Calculated properties

| Crystal | Space group | System | measured | Theory | Remark | Result |
|---|---|---|---|---|---|---|
| orthorhombic osmium diboride | No. 59 | under biaxial strain of -2% in the (001) plane | unstrained OsB2 (Pmmn): electron–phonon coupling constant 0.5 (by McMillan's formula, inverted McMillan formula) | r2SCAN meta-GGA | - | λep 0.428; conduction-electron mean free path at room temperature 8.332 nm |
| tetragonal K₂MgGeSe₄ | No. 121 | under biaxial strain of +2.4% in the (110) plane | - | DFT (PBEsol) | - | E_strain 4.866 meV per atom; average in-plane normal stress (+ tensile, − compressive) 1.198 GPa |
| B19 WIr | - | under biaxial strain of -0.8% in the (001) plane | WIr (Pmma): a = 4.452, b = 2.76, c = 4.811 Å (diffraction, on the paper's own axes) | r2SCAN meta-GGA | - | lattice parameter a 4.421 angstrom; b lattice parameter 2.744 angstrom; c-axis length 4.853 angstrom; volumetric mass density 21.21 g/cm^3; avg. NN distance rNN 2.704 angstrom; shortest W–neighbor distance in the first coordination shell 2.704 angstrom |
| Ni3Sn-type Mn₃Sn | - | - | volume 15.77 Å³/atom (diffraction) | MACE-MPA-0 (machine-learned potential) | - | V/N 13.9 Å³ per atom |
| ZrPtS2Se2 | C2/m | - | - | r2SCAN meta-GGA | - | conduction-band effective mass 0.43 mₑ |
| rhombohedral ordered In₀.₈Al₀.₂P | No. 160 | - | - | r2SCAN meta-GGA | - | mh* (harmonic average over directions) 0.221 mₑ |
| trigonal ordered ZrS₀.₂₅Se₁.₇₅ | No. 156 | - | - | BEEF-vdW | - | V/N 27.6 Å³ per atom |
| tetragonal Nb₁₀CrRe | No. 139 | - | - | MACE-MPA-0 (machine-learned potential) | - | heat of formation -0.05 eV per atom |
| tetragonal magnesium tantalate | No. 136 | under biaxial strain of +1.5% in the (001) plane | unstrained MgTa2O6 (P42/mnm): refractive index 2.07 (in the basal plane, direct focusing in a polarizing microscope) | DFT (PBEsol) | - | min. optical phonon freq. at Γ (imag. as negative) 22.12 cm-1; ε∞ (isotropic average) 5.115; direction-averaged n(0) 2.262; birefringence n∥ − n⊥ relative to the optic axis 0.090 |
| rhombohedral In₂Al₂PSb₃ | No. 160 | - | - | r2SCAN meta-GGA | - | V/N 29.8 Å³ per atom |
| cubic Ti₂CoPb | No. 216 | - | - | DFT (PBEsol) | - | elastic stiffness c12 117.7 GPa; elastic stiffness c44 48.88 GPa; largest on-site spin moment 1.464 μB; Hill-averaged Poisson ratio 0.372; speed of sound (longitudinal, polycrystalline) 4.449 km/s; aggregate shear-wave velocity VS 2.011 km/s |
| stannite Cu2CdSiTe4 | I-42m | - | - | r2SCAN meta-GGA | - | V/N 28.0 Å³ per atom |
| tetragonal Sc₂S | No. 129 | - | - | TM | - | heat of formation -1.32 eV per atom |
| WTiV2C4 | Pmm2 | - | - | HSE06 hybrid DFT | - | density of states within about 0.2 eV of the Fermi energy 0.277 states/eV per atom |
| trigonal ordered Hf₀.₅Ti₁.₅Zn | No. 164 | - | - | DFT (PBEsol) | - | bulk elastic modulus 117 GPa |
| tetragonal Cs₂RbTlCl₄ | No. 139 | under uniaxial strain of -1% in the [001] direction | - | r2SCAN meta-GGA | without LO-TO splitting | top zone-centre optical mode 147 cm-1 |